[WC] monoclinic W2Mo5 intermetallic [C2/m, No. 12]: density of states within about 0.2 eV of the Fermi level = 0.572 states/eV per atom
[PBE+U+D3(BJ)] trigonal copper indium gallium oxide Cu2InGaO4 [P-3m1, No. 164]: lowest optical phonon at the zone centre (negative if imaginary) = 34.20 cm⁻¹
[LDA] vanadium tungsten molybdenum sulfide VWMoS6, isolated sheet, on the lattice of NbWMoS6: mean distance to the nearest neighbour = 2.360 Å, height between the outermost atoms = 3.058 Å, mean distance from the V site to its 6 nearest neighbours = 2.340 Å
[PBE] monoclinic CdHfO3 (cadmium hafnate) [C2/m, No. 12]: mean electron effective mass = 0.40 electron masses
[TPSS] rhombohedral tantalum niobium carbide TaNbC2 [R-3m, No. 166]: density of states within about 0.2 eV of the Fermi level = 0.336 states/eV per atom, mean Fermi velocity = 7.601 10⁵ m/s
[PBE] hexagonal TiSiC2 [P63mc, No. 186]: lowest optical phonon at the zone centre (negative if imaginary) = 81.86 cm⁻¹
[PET-OMat-S (machine-learned potential)] ZrPtSi2 [Pmma]: volume = 16.6 Å³ per atom
[PBEsol+U] MgCdCr4Se8 [F-43m], spins alternating (001) planes: largest spin moment on one atom = 3.111 μB
[PBE+D3(BJ)] trigonal Ti2SSe3 [P3m1, No. 156]: bulk modulus = 45 GPa
[PBEsol] monoclinic In4GeO8 [C2/m, No. 12]: mean electron effective mass = 0.20 electron masses
[PBEsol] orthorhombic rhenium manganese indium carbide Re3Mn3In2C2 [Pmmm, No. 47] (remark: not the ground state): net magnetic moment = 0.68 μB per atom
[PBE] cubic platinum palladium silicide PtPdSi [F-43m, No. 216], -1.5% uniaxial strain along [001]: density = 11.58 g/cm³, mean distance to the nearest neighbour = 2.486 Å, shortest distance from Pd to its first shell of neighbours = 2.486 Å, longest distance from Pd to its first shell of neighbours = 2.486 Å, mean transverse strain = 0.775 %
[LAK] trigonal RhNi2Al3 intermetallic [P-3m1, No. 164]: volume = 12.7 Å³ per atom
[r2SCAN] WMoS4, sheet, -0.5% biaxial strain in its plane: mean electron effective mass = 0.39 electron masses
[r2SCAN+D3(BJ)] orthorhombic AlBN2 [Pmm2, No. 25]: volume = 11.6 Å³ per atom
[PBE+D3(BJ)] orthorhombic niobium tungsten selenide NbW3Se8 [Imm2, No. 44], -1.5% uniaxial strain along [001]: longest distance from W to its first shell of neighbours = 2.546 Å, mean transverse strain = 0.262 %
[PET-OMat-S (machine-learned potential)] trigonal MoSiC2 [P3m1, No. 156], +2.4% biaxial strain in the (0001) plane: volume = 12.0 Å³ per atom
[r2SCAN] Heusler Ru2FeSn: density of states within about 0.2 eV of the Fermi level = 0.448 states/eV per atom, mean Fermi velocity = 4.648 10⁵ m/s, spin polarisation near the Fermi level = 21.11 %, largest spin moment on one atom = 3.293 μB [observed: ordered moment 3.16 μB (for Fe, 15 K, neutron powder diffraction)]
[r2SCAN+rVV10] Mg3ZnO4 [P4/mmm] (remark: doubtful: it includes the strain energy of another functional's geometry): energy relative to the C2/m structure = 1.94 meV/atom
[SevenNet-0 (machine-learned potential)] hexagonal ScI3O9 [P63, No. 173]: lowest optical phonon at the zone centre (negative if imaginary) = 22.61 cm⁻¹
[PBE] orthorhombic Ta10Ge3Si3 [Fmm2, No. 42], -1% uniaxial strain along [100]: density of states within about 0.4 eV of the Fermi level = 0.379 states/eV per atom, energy relative to the unstrained cell = 1.585 meV/atom, uniaxial stress, positive in tension = -2.937 GPa
[PBE] rhombohedral Al2CS [R3m, No. 160]: bulk modulus = 88 GPa
[LDA] tetragonal BaAu2PAs [I4mm, No. 107]: volume = 21.1 Å³ per atom
[r2SCAN+rVV10] cubic CuCd intermetallic [Pm-3m, No. 221]: volume = 15.5 Å³ per atom